Simulation summary

revTPSS gives PdTe2 (space group P-3m1) a cell volume per atom of 24.3 Å^3/atom. In experiments on it, the volume is 23.90 Å³/atom (113 K, diffraction).
PBE0 gives orthorhombic indium(III) telluride (space group #44) a cell volume per atom of 37.2 Å^3/atom. In the lab, In2Te3 (F-43m) shows a volume of 35.18 Å³/atom (diffraction).
HSE06 predicts that LaNi12B6 (space group Cmc21) has a cell volume per atom of 10.1 Å^3/atom. Experimentally, it has a volume of 10.37 Å³/atom (diffraction).
r2SCAN predicts that L12 ErPt3 has a cell volume per atom of 16.8 Å^3/atom. As measured, it has a volume of 16.63 Å³/atom (diffraction).
optB88-vdW predicts that ReSi (space group P213) has a cell volume per atom of 13.9 Å^3/atom. Experimentally, it has a volume of 13.61 Å³/atom (diffraction).
PET-MAD (a learned potential that was trained on r²SCAN), at its own relaxed structure and not DFT's predicts that rock-salt zirconium nitride has a cell volume per atom of 12.2 Å^3/atom. In experiments on it, the volume is 11.99 Å³/atom (diffraction).
LDA gives Fe3Al2Si3O12 (space group Ia-3d) a cell volume per atom of 9.2 Å^3/atom. Measurements on Fe3Al2Si3O12 (Ia-3d) find a volume of 9.51 Å³/atom (diffraction).
AM05 predicts that Ni2P (space group P-62m) has a cell volume per atom of 10.7 Å^3/atom. As measured, it has a volume of 11.17 Å³/atom (diffraction).
B3LYP gives cubic lanthanum dihydride a cell volume per atom of 15.5 Å^3/atom. As measured, LaH2 (Fm-3m) has a volume of 15.00 Å³/atom (diffraction).
optB88-vdW gives B20 PtAl (space group P213) a cell volume per atom of 14.9 Å^3/atom.
r2SCAN gives AlB2-type HfB2 (space group P6/mmm) a cell volume per atom of 9.9 Å^3/atom. Experimentally, HfB2 (P6/mmm) has a volume of 9.90 Å³/atom (diffraction).
revPBE predicts that tetragonal zirconium silicon sulfide (space group #129) has a cell volume per atom of 17.4 Å^3/atom. As measured, it has a volume of 16.95 Å³/atom (diffraction).
r²SCANh predicts that YbB6 (space group Pm-3m) has a cell volume per atom of 10.0 Å^3/atom.
PET-OMat (a learned potential that was trained on PBE), at its own relaxed structure and not DFT's predicts that A15 V3Ir (space group Pm-3n) has a cell volume per atom of 13.7 Å^3/atom. In the lab, it shows a volume of 13.70 Å³/atom (diffraction).
vdW-DF3-opt2 gives α-arsenic a cell volume per atom of 22.0 Å^3/atom. Experiment gives it a volume of 21.33 Å³/atom (78 K, diffraction).
PBE+D3 predicts that hexagonal iridium trisilicide (space group #186) has a cell volume per atom of 15.2 Å^3/atom. Experiment gives it a volume of 13.57 Å³/atom (diffraction).
HSEsol gives hcp lutetium a cell volume per atom of 29.4 Å^3/atom. Experiment gives Lu (P63/mmc) a volume of 29.69 Å³/atom (diffraction).
revTPSS gives cubic sodium iodide (space group #225) a cell volume per atom of 34.3 Å^3/atom. Experiment gives NaI (Fm-3m) a volume of 33.90 Å³/atom (diffraction).
r²SCAN0 gives layered perovskite strontium pyroniobate (space group #36) a cell volume per atom of 13.7 Å^3/atom. Experiment gives it a volume of 13.58 Å³/atom (diffraction).
r2SCAN gives B2 ScPd a cell volume per atom of 17.9 Å^3/atom. Experimentally, it has a volume of 17.69 Å³/atom (diffraction).
MS2 predicts that monoclinic chromium(II) sulfide has a cell volume per atom of 16.6 Å^3/atom. Experiment gives CrS (P63/mmc) a volume of 14.81 Å³/atom (diffraction).
optB88-vdW predicts that monoclinic CaSnSiO5 (space group #15) has a cell volume per atom of 12.4 Å^3/atom. Measurements on it find a volume of 12.17 Å³/atom (diffraction).
r²SCANh gives nickel orthosilicate spinel a cell volume per atom of 9.2 Å^3/atom. Experimentally, it has a volume of 9.30 Å³/atom (293 K, diffraction).
PBE0 predicts that plattnerite (lead dioxide) has a cell volume per atom of 13.8 Å^3/atom. Measurements on it find a volume of 13.88 Å³/atom (diffraction).